* HgMg3Se3Te (R3m): r2SCAN average ε∞ 5.668, static refractive index n(0) averaged over directions 2.381
* ε-Cu3Sn (Pmmn), -3.6% biaxial strain in the (010) plane: MACE-MPA-0 (machine-learned potential) strain energy 16.76 meV/atom, mean in-plane stress (negative in compression) -4.767 GPa
* Ti-V-Mo-Pt compound TiVMoPt (F-43m): PBEsol density of states within about 0.2 eV of the Fermi energy 1.103 states/eV per atom, avg. Fermi velocity vF 2.469 10⁵ m/s, polycrystalline shear modulus in the Voigt-Reuss-Hill approximation 92.14 GPa, aggregate Young's modulus Y (VRH) 244.0 GPa, elastic tensor component C11 361.5 GPa, elastic tensor component C12 165.4 GPa
* Cu2ZnI4 (I-42m), +2% uniaxial strain along [100]: GFN1-xTB (tight binding) volume 33.0 Å3/atom
* ordered Mg0.5Zn0.5O (P3m1), +4.5% uniaxial strain parallel to [0001]: PBEsol calculated electronic band gap 1.62 eV [experiment: Mg0.5Zn0.5O (alloy): band gap 4.5 eV (film)]
* Fe3Ge (iron germanide) (Pm-3m), -1% uniaxial strain parallel to [111]: r2SCAN magnetic moment 1.96 μB/atom [experiment: unstrained Fe3Ge (Pm-3m): net moment 1.65 μB/atom (by magnetisation measurements)]
* Ni-Au-Ag compound NiAu4Ag (P4/mmm): HSE06 (remark: without LO-TO splitting) maximum zone-center phonon frequency (no LO-TO splitting) 209 cm⁻¹
* cubic Laves phase Co2Ta: PBEsol+DMFT maximum dynamically screened moment of a d shell in the paramagnetic state 0.264 Bohr magnetons, max. instantaneous d moment 1.499 Bohr magnetons, quasiparticle mass enhancement 1/Z 1.405
* MgCdSn2P4 (magnesium cadmium tin phosphide) (I-4): PET-OMat-S (machine-learned potential) B0 55 GPa
* Ru4Al3In9 (P1), +2.4% biaxial strain in the (001) plane: SevenNet-l3i5 (machine-learned potential) volume 22.0 Å3/atom
* Ti-Os-Ir-Al compound TiOsIrAl (F-43m): PET-OMAD-S+D3(BJ) (machine-learned potential) formation energy from the elements -0.86 eV/atom
* Co-Cu-Al compound Co2CuAl (Fmmm): r2SCAN magnetic moment 0.72 μB/atom
* ordered GaP0.5As0.5 (P3m1), -0.5% equibiaxial strain in (0001): PBEsol on HSE06 bands + spin-orbit coupling spherically averaged electron mobility μn (300 K) 432.3 cm²/Vs, average electron mobility in the strained plane at room temperature 460.7 cm²/Vs, electron mobility μ⊥ (perpendicular to the strained plane, T = 300 K) 375.4 cm²/Vs, p-type carrier mobility at room temperature (orientational average) 579.2 cm²/Vs, mean mobility of holes parallel to the strained plane at room temperature 758.5 cm²/Vs, component of the hole mobility tensor normal to the strained plane at room temperature 220.6 cm²/Vs [experiment: GaP0.5As0.5 (alloy, F-43m): electron mobility 250 cm²/(V s) (single crystal, film, 1.5e+17 carriers per cm³, 300 K, epitaxial, n-type, Se, Te or Sn doped)]
* ordered Mg0.5Cd0.5Se (P-4m2), (100) in-plane biaxial strain of +1.5%, no out-of-plane cell relaxation: r2SCAN+D4 average ε∞ 5.221, static refractive index n(0) averaged over directions 2.285
* Be2SnGeP4 (I-4), on the lattice of Be2SnSiP4: HSE06 calculated electronic band gap 1.61 eV
* pretulite (O4PSc): r2SCAN+rVV10 volume 10.4 Å3/atom [experiment: volume 10.43 Å³/atom (diffraction)]